WC predicts that Se substituting for Te (SeTe) in a sheet of Li2TeI6 (1 out of 7) has an electron affinity (EA) of 4.5 eV.
WC predicts that the (010) surface of MgZnSe2 (space group Pmc21) (7.1 Å film) has an electron affinity (EA) of 3.7 eV.
r²SCAN predicts that a 2D slab of Hf2ZrTiSe8 has an electron affinity (EA) of 5.2 eV.
r²SCAN gives the Zn2SeTe (110) surface (space group I-42d, no. 122) (14.5 Å slab) an electron affinity (EA) of 3.6 eV.
HSEsol gives the YLuO3 (11-20) surface (space group R3c, no. 161) (8.5 Å slab) an electron affinity (EA) of 1.9 eV.
HSE gives a (010)-oriented slab of CaMgO2 (thickness of about 9 Å, with substitution of the outermost Mg by Zn) an electron affinity (EA) of 1.3 eV.
GGA-PBEsol predicts that the YInSe2 (11-20) surface (space group R3m, no. 160) (4.0 Å slab) has an electron affinity (EA) of 3.2 eV.
HSE predicts that the scheelite-type EuMoO4 (001) surface (11.5 Å slab) has an electron affinity (EA) of 3.9 eV.
LDA+U gives a (100)-oriented slab of Pb2SnS3 (film thickness ~8 Å, {110}-oriented with respect to the parent cubic axes, Zn in place of the outermost Pb) an electron affinity (EA) of 4.6 eV.
HSE gives the Rb2Ni3S4 (110) surface (space group Fmmm, no. 69) (5.0 Å slab) an electron affinity (EA) of 2.5 eV.
GGA-PBEsol predicts that the ZrSe2 (100) surface (space group Pca21, no. 29) (13.3 Å slab) has an electron affinity (EA) of 3.3 eV. Measurements on ZrSe2 (P-3m1) find an electron affinity of 5.02 eV ((001) face, photoemission threshold minus known band gap).
r²SCAN gives the SrSn2Te3 (11-20) surface (space group P-3m1, no. 164) (6.8 Å slab) an electron affinity (EA) of 3.8 eV.